Computed values

hybrid DFT (HSE06) run on BeSiAs₂ (Pmc2₁) finished: net magnetic moment μ = 0.00 μB/atom
r²SCAN+rVV10 run on K₃Al₁₂O₄N₁₀ (I4̄m2) finished: net magnetic moment μ = 0.00 μB/atom
r²SCAN+rVV10 run on MgAl₃C₂N (P6₃/mmc) finished: net magnetic moment μ = 0.00 μB/atom
DFT (r2SCAN) run on OsIr₃ (P6₃/mmc) finished: net magnetic moment μ = 0.00 μB/atom
DFT (r2SCAN) run on HfVB₄ (Immm) finished: net magnetic moment μ = 0.12 μB/atom
DFT (r2SCAN) run on CeSi (Pnma) (remark: the magnetic order is undecided) finished: net magnetic moment μ = 0.73 μB/atom; vs experiment: saturation moment per atom 0.875 μB (orthorhombic FeB-type, single crystal)
DFT (r2SCAN) run on Sn₂GeO₄ (P4₂/mbc) finished: net magnetic moment μ = 0.00 μB/atom
r²SCAN+rVV10 run on Ga₂Al₄Sb₃As₃ (P4̄m2) finished: net magnetic moment μ = 0.00 μB/atom
DFT (r2SCAN) run on Cs₄CaIn₂As₄ (Pccm) finished: net magnetic moment μ = 0.00 μB/atom
r²SCAN+rVV10 run on Tl₄TiO₄ (P4₂/n) finished: net magnetic moment μ = 0.00 μB/atom
r²SCAN+D4 run on NbS₂I₂ (C2/m) finished: net magnetic moment μ = 0.00 μB/atom
r²SCAN+rVV10 run on WRe₃ON₇H₄ (P3m1) finished: net magnetic moment μ = 0.00 μB/atom
DFT (r2SCAN) run on Ni5Al4Si4 (P-43m) finished: net magnetic moment μ = 0.00 μB/atom
PBE0 run on Ga₇TcSi₈O₂₈ (P1) (remark: the magnetic order is undecided) finished: net magnetic moment μ = 0.09 μB/atom
DFT (r2SCAN) run on TlZnO(AsO4) (Pnnm) finished: net magnetic moment μ = 0.00 μB/atom
DFT (r2SCAN) run on Mg3Sc2GeS4 (C2/m) finished: net magnetic moment μ = 0.00 μB/atom
DFT (r2SCAN) run on Ru₄Rh₅ (I4/mmm) finished: net magnetic moment μ = 0.00 μB/atom
hybrid DFT (HSE06) run on Na₂MgSiTe₄ (I4̄) finished: net magnetic moment μ = 0.00 μB/atom
r²SCAN+rVV10 run on Ag (P4₁32) finished: net magnetic moment μ = 0.00 μB/atom
r²SCAN+rVV10 run on Ca₄CdO₅ (R3̄m) finished: net magnetic moment μ = 0.00 μB/atom
r²SCAN+rVV10 run on KAlSi₂S₆ (I4/mcm) finished: net magnetic moment μ = 0.00 μB/atom
r²SCAN+U run on MgCo₃Al₈O₁₆ (P4̄m2) finished: net magnetic moment μ = 0.00 μB/atom
DFT (PBEsol) run on ZrV₁₇B₃₆ (P6/mmm) finished: net magnetic moment μ = 0.00 μB/atom
r²SCAN+rVV10 run on KYHfTiO₆ (P2₁/c) finished: net magnetic moment μ = 0.00 μB/atom
DFT (PBEsol) run on SrRuO3 (Pnma) finished: net magnetic moment μ = 0.00 μB/atom; vs experiment: saturation moment per atom 0.28 μB (orthorhombic perovskite)
DFT (r2SCAN) run on YN (P6₃/mmc) finished: net magnetic moment μ = 0.00 μB/atom
r²SCAN+rVV10 run on Ba₃Ga₂N₄ (Pnna) finished: net magnetic moment μ = 0.00 μB/atom
r²SCAN+rVV10 run on CaCoSi (P4/nmm) finished: net magnetic moment μ = 0.00 μB/atom
DFT (r2SCAN) run on TaMo₃PdHg (P2/m) finished: net magnetic moment μ = 0.00 μB/atom
DFT (r2SCAN) run on Nb4O (I4/mmm) finished: net magnetic moment μ = 0.00 μB/atom
DFT (r2SCAN) run on Ni8O7 (P-3m1) finished: net magnetic moment μ = 0.04 μB/atom
hybrid DFT (HSE06) run on NaBi₄ReO₁₀ (P1̄) finished: net magnetic moment μ = 0.00 μB/atom